DFT results

With DFT (PBEsol), we obtain for Pd4GeSn (space group P-6m2) (at 7.5 GPa) a volume of 15 Å³ per atom.
With DFT (r2SCAN), we obtain for orthorhombic iron disulfide ((001)-plane biaxial strain: +1.5%) a volume of 14 Å³ per atom. Experiment gives unstrained FeS2 (Pnnm) a volume of 13.61 Å³/atom (diffraction).